Calculated properties

Ga5PAs4 (R3m) by DFT-PBEsol (remark: without LO-TO splitting) → maximum zone-center phonon frequency (no LO-TO splitting) 357 cm-1
ordered Sn0.375Ge0.625 (#26), Ge-site As (AsGe) (site 4 of 5), x_As = 5% by DFT-PBEsol → cell parameter a 4.272 angstrom, b-axis length 7.363 angstrom, length of lattice vector c 13.87 angstrom, average distance from the dopant site to its 4 nearest neighbors 2.606 angstrom, relative change in volume per atom 0.491 %
ordered Sc0.5In0.5N, thin film exposing the (010) face, ~8 Å thick ({110} of the parent cubic lattice), outermost Sc replaced by Y by DFT (r2SCAN) → computed lowest direct band-gap energy E_dir 0.159 eV
Mg2O8Pd3 (#186), Pd-site Cu (CuPd), substituted fraction x = 1/6 by DFT (r2SCAN) (remark: doubtful) → net magnetic moment of the simulation cell (spin only) 1 Bohr magnetons, highest spin moment of any atom 0.370 Bohr magnetons
reidite (O4SiZr), (001) face, 8.0 Å thick film by DFT-PBE → nearest-neighbor distance averaged over all atoms 1.742 angstrom, vertical distance between the film's topmost and bottommost nuclei 7.020 angstrom, shortest interatomic distance d_min 1.665 angstrom
InO8ScTa2 (#8) by DFT (LDA) (remark: doubtful: it includes the strain energy of another functional's geometry) → formation energy -3.0 eV atom⁻¹
In2AlGaP2As2 (Fmm2), Fe substituting for Al, 1 in 4 by r2SCAN+rVV10 (remark: doubtful: it includes the strain energy of another functional's geometry) → substitutional energy 2.0 eV
ordered Ge0.75Si0.25(10-10) surface (#186), film thickness: 7.0 Å, termination: H by DFT-PBE → computed lowest direct band-gap energy E_dir 1.085 eV
Hg2K (#74) by SevenNet-0 (machine-learned potential) → cell volume per atom 34 Å3/atom [expt.: volume = 30.55 Å³/atom (diffraction)]
WSiC2 (P3m1), neutral Cu interstitial, 36-atom cell, from the pure elements by MACE-MPA-0 (machine-learned potential) (remark: doubtful) → formation energy 2.6 eV
C3Nb2Ta(001) surface (#139), 20.2 Å thick film by DFT (r2SCAN) → DOS within ~0.2 eV of EF 0.313 states/eV per atom
AlGaN4ScY (#6) by DFT (r2SCAN) → computed Eg 2.2 eV
AuAsTe2 (P3m1), (11-20) surface, 9.4 Å film by DFT-PBEsol → γ_surf 0.1 J/m²
Al2CuIr (#47), -3% biaxial strain in the (100) plane by DFT-PBE → DOS within ~0.4 eV of EF 0.329 states/eV per atom
ordered In0.5Al0.5P0.5As0.5 (#156) by HSE06@PBE → computed Eg 1.3 eV
HfNZr (#31), neutral vacant Hf site (VHf), supercell size: 24 atoms, reference: pure elements by AM05 (remark: doubtful: it includes the strain energy of another functional's geometry) → formation energy 4.3 eV